Compound  Space group  Functional  Average volume per atom [Å³/atom]  lab value
Ba2OsH6  Fm-3m  r2SCAN+rVV10  14.3  -
Mg2Si  P31m  DFT (PBE)  18.9  Mg2Si (Fm-3m): volume = 21.22 Å³/atom (diffraction)